First-principles data

Crystal, Space group, System, Method, Remark, Result, experiment
BiGaTeO6, "P312, trigonal", -, DFT-HSE06, -, calculated band-gap energy 3.66 eV, "band gap 3.49 eV (298 K, UV-vis diffuse reflectance)"
Pu2InGe, P4/mmm, -, PBEsol+SOC, not the ground state, N(E) within ~0.4 eV of EF 2.183 states/eV per atom; highest spin moment of any atom 4.978 μB; maximum absolute m_orb over all atomic sites 2.045 μB, -
ScGeBiTe4, -, "two-dimensional structure, in-plane εxx = εyy = +3%", evGW0@r2SCAN, -, calculated band-gap energy 1.33 eV, -
AgCuHgGeS4, "I-4, tetragonal", uniaxial [100] strain of -1%, DFT-HSE06, -, calculated band-gap energy 1.15 eV, -
ilmenite CdSnO3, -, -, DFT-HSE06, -, calculated min. direct gap 2.878 eV, band gap 3.07 eV (ilmenite)
MnFe3Ni12, "P4/mmm, tetragonal", uniaxial [110] strain of +1%, DFT-PBEsol, -, mean strain normal to the load axis -0.273 %, -
tetragonal SrSnO3, "I4/mcm, tetragonal", under biaxial strain of -3% in the (001) plane, rigid-ion Morse (force field), -, E_strain 21.89 meV per atom; mean in-plane stress σ∥ (positive = tensile) -9.154 GPa, -
Pb5Se5S, "C2/m, monoclinic", -, WC, -, N(E) within ~0.4 eV of EF 0.597 states/eV per atom, -
ordered Ge0.5Si2.5N4, "I-4, tetragonal", -, DFT (LDA), -, volume per atom 9.8 Å³ per atom, -
Mg3Zn3S5Se, "P1, triclinic", -, SevenNet-l3i5 (machine-learned potential), -, formation enthalpy -1.09 eV atom⁻¹, -
Cr3Te2Se2, "C2/m, monoclinic", ferromagnetic, HSEsol, -, highest spin moment of any atom 3.629 μB, -
ZnPo, F-43m, -, optB88-vdW, -, volume per atom 33.3 Å³ per atom, volume 31.39 Å³/atom (diffraction)
MgAuP, "P6_3/mmc, hexagonal", under 8 GPa pressure, DFT-PBEsol, -, volume per atom 16.4 Å³ per atom, -
Al4N2PSb, R3m, -, r2SCAN+rVV10, -, formation enthalpy -0.67 eV atom⁻¹, -
cubic Laves phase UOs2, -, -, PBEsol+SOC, doubtful, N(E) within ~0.2 eV of EF 2.058 states/eV per atom; highest spin moment of any atom 0.088 μB; maximum absolute m_orb over all atomic sites 0.073 μB, -
Fe6CoNi, P-6m2, -, EAM (force field), -, volume per atom 11.6 Å³ per atom, -
CrPb2, "P6_222, hexagonal", -, DFT-r2SCAN, -, N(E) within ~0.2 eV of EF 0.532 states/eV per atom; spin polarization near the Fermi level 11.86 %; highest spin moment of any atom 4.185 μB, -
Ga6PAs5, "C2, monoclinic", -, SevenNet-0 (machine-learned potential), -, isotropic shear modulus μ (Hill approximation) 28.08 GPa; Young's modulus (Voigt–Reuss–Hill average) 73.21 GPa; VRH Poisson's ratio 0.303; calculated Vickers hardness (empirical relation) 4.240 GPa; longitudinal sound velocity vl (polycrystalline) 4.502 km/s; polycrystalline transverse sound velocity 2.391 km/s, -
Cu2ZnSnS4, Aem2, -, DFT-PBEsol, -, volume per atom 19.7 Å³ per atom, "Cu2ZnSnS4 (I-4): volume 20.02 Å³/atom (293 K, diffraction)"
AlBiSe, "Cmc2_1, orthorhombic", -, DFT-HSE06, -, N(E) within ~0.2 eV of EF 0.154 states/eV per atom, -
kesterite Cu2ZnGeS4, -, uniaxial [110] strain of -3%, DFT-PBEsol, -, "optical transition energy (median) 4.006 eV; E_strain 5.420 meV per atom; σ (uniaxial, tension positive) -3.090 GPa", -
Li3AsS3Te, "R3m, rhombohedral", -, MACE-MPA-0 (machine-learned potential), -, elastic modulus C44 7.42 GPa; VRH Poisson's ratio 0.260; longitudinal sound velocity vl (polycrystalline) 3.114 km/s; polycrystalline transverse sound velocity 1.774 km/s; θD from the mean sound velocity 187.9 K, -
C16H4Cl4N4, "P-1, triclinic", under 1.5 GPa pressure, rVV10, -, me* 1.84 m0, -
CaYPd4Si2P2, "P4mm, tetragonal", uniaxial [110] strain of +3%, DFT-PBEsol, -, power reflection coefficient at 589 nm 47.72 %; n at 589 nm 2.645; n at 193 nm 1.873; k at 193 nm 1.783, -